Computed values

We ran r²SCAN on pyrite-type PtBi2 and found that its ΔEf is -0.26 eV per atom. We ran r²SCAN on the (110) Ni2Si surface (Fm-3m, #225) (13.2 Å film) and found that its theoretical bandgap energy is 0.00 eV. Measurements on bulk Ni2Si (Pnma) find a band gap of 0 eV (metallic, no gap). When the (001) surface of rutile MgF2 (P42/mnm) (4.6 Å film) is calculated with PBEsol, the theoretical minimum direct energy gap is 5.743 eV. As measured, bulk MgF2 (P42/mnm) has a band gap of 12.2 eV. When the (001) Mg3Zn2O5 surface (Immm, #71) (15.1 Å film) is calculated with PBE, the EA is 4.48 eV. When dreyerite (BiVO4) is calculated with PET-OMat-S (machine-learned potential), the volume per atom is 14.9 Å³ per atom. In the lab, BiVO4 (I41/amd) shows a volume of 14.63 Å³/atom (diffraction). When Hf3ZrN4 (P4/mmm, #123) is calculated with LDA, the N(E) within ~0.4 eV of EF is 0.313 states/eV per atom. We ran PBE on a P-on-O substitution (next to 2 Al and 1 Sn) in Ga2Al2SnO8 (C2/m, #12) (6.25% P) and found that its maximum atom-resolved spin moment is 0.359 Bohr magnetons. We ran PBE on the (001) alpha-PbO2-type GeO2 surface (9.7 Å film) and found that its theoretical minimum direct energy gap is 2.267 eV. In experiments on bulk GeO2 (rutile, P42/mnm), the band gap is 4.68 eV. When a slab model of the (0001) surface of Te (about 14 Å thick, with S for the outermost Te) is calculated with PBEsol+D3(BJ), the N(E) within ~0.2 eV of EF is 0.296 states/eV per atom. When Mo3Se2S4 (P1) is calculated with PET-MAD-S 1.6+D3(BJ) (machine-learned potential), the ΔEf is -0.97 eV per atom. We ran rev-vdW-DF2 on BeFeCo2 (Fm-3m, #225) (remark: doubtful) and found that its N(E) within ~0.4 eV of EF is 0.578 states/eV per atom and its spin polarization near EF is 10.53 %. We ran WC on Mg3ZnS4 (P-43m, #215) and found that its enthalpy of mixing ΔH_mix from the F-43m end members ZnS and MgS is 11.68 meV atom⁻¹. When Lu2ScAlO6 (R3) is calculated with LDA (remark: doubtful: it includes the strain energy of another functional's geometry), the ΔEf is -3.67 eV per atom. We ran HSE06@PBE on Cs2Pb2Br3Cl3 (Fmmm) and found that its theoretical bandgap energy is 2.10 eV. Experimentally, CsPbBr1.5Cl1.5 (alloy, Pnma) has a band gap of 2.72 eV. We ran PBE on a Sn-on-Ga substitution (site 3 of 3) in Ga3AlAs3Sb (P3m1, #156) (1 in 12) (remark: doubtful) and found that its substitution energy is 0.97 eV. We ran optB86b-vdW on Sn3S2Se4 (Cm, #8) (remark: doubtful: it includes the strain energy of another functional's geometry) and found that its ΔEf is -0.43 eV per atom.